Calculations on B2 W0.5Mo0.5 (space group Pm-3m, cubic) (started as CsCl type) with AM05 yield a mean atomic volume of 15.5 Å³ per atom.
Calculations on epsilon-Ag3Sn (space group Pmmn) (+0.8% biaxial strain in the (010) plane) with PBE yield a longest center-to-vertex distance in the Ag coordination polyhedron of 3.090 Å and an ε⊥ (normal to the (010) plane) of -0.725 %.
Calculations on an atomically thin sheet of ordered In2S0.5Se2.5 with PBEsol yield a calculated electronic band gap of 0.40 eV.
With PBEsol, we obtain for Te (space group P4/mmm, tetragonal) a B0 of 60 GPa. As measured, Te (P3121) has a bulk modulus of 24 GPa.
With r2SCAN, we obtain for CuPt (space group P4/mmm, tetragonal) (+1.5% shear strain between [100] and [001]) a density of states within about 0.2 eV of the Fermi energy of 0.823 states/eV per atom, a strain energy of 0.859 meV atom⁻¹ and a shear component of the stress tensor of 1.382 GPa.
With PBEsol, we obtain for YCd3 (space group Fm-3m, cubic) (at 4 GPa) (remark: without LO-TO splitting) a highest Γ-point phonon frequency of 177 cm-1.
Calculations on bcc Fe (space group Im-3m, cubic) (+2% biaxial strain in the (001) plane) with LDA yield a density of states within about 0.2 eV of the Fermi energy of 0.981 states/eV per atom, a ⟨vF⟩ of 4.088 10⁵ m/s, a near-EF spin polarization of 42.56 %, a highest spin magnetic moment among all atomic sites of 2.091 μ_B, a strain energy of 8.863 meV atom⁻¹ and a mean in-plane stress (negative in compression) of 6.724 GPa. In experiments on unstrained Fe (Im-3m), the ordered moment is 2.2 μB (for Fe, neutron scattering).
Calculations on Al6N5Sb (space group P3m1, trigonal) with PET-MAD-S 1.6 (machine-learned potential) yield a mean atomic volume of 13.0 Å³ per atom.
Calculations on CuGe3Se3Te (space group P4/mmm) with PBEsol yield a calculated density of 6.398 g/cm^3, an average nearest-neighbor distance of 2.721 Å, a unit-cell edge length a of 5.551 Å, a unit-cell parameter c of 5.442 Å and an average Cu-site bond length (6 nearest neighbors) of 2.757 Å.
Calculations on AgTe3 (space group Im-3m, cubic) (+1.5% uniaxial strain along [111]) with PBE (remark: doubtful) yield a density of states within about 0.2 eV of the Fermi energy of 0.417 states/eV per atom and a ⟨vF⟩ of 8.059 10⁵ m/s.
Calculations on Na3AgO (space group Pm-3m, cubic) (-1.6% biaxial strain in the (001) plane) with PBEsol yield a mean atomic volume of 19.1 Å³ per atom.
Calculations on Heusler MnNi2Sn (space group Fm-3m) with PBEsol yield a unit-cell edge length a of 5.962 Å, a calculated density of 9.121 g/cm^3, an average nearest-neighbor distance of 2.582 Å, a shortest Mn–X distance (X in the first shell) of 2.582 Å and a longest center-to-vertex distance in the Mn coordination polyhedron of 2.582 Å. As measured, MnNi2Sn (Fm-3m) has a = 6.048 Å (L2_1 (Heusler)).